Compound; Space group; Case; experiment; Theory; Result
Pd2NpGe2; I4/mmm, #139; (100)-oriented surface, film thickness 8.2 Å; -; GGA-PBEsol; surface energy 1.5 J/m²
tetragonal strontium titanium trioxide; I4/mcm, #140; -; SrTiO3 (perovskite, Pm-3m): formation enthalpy -1653 kJ/mol, or -3.427 eV/atom (galvanic cell measurements); SevenNet-0 (machine-learned potential); energy of formation -3.2 eV per atom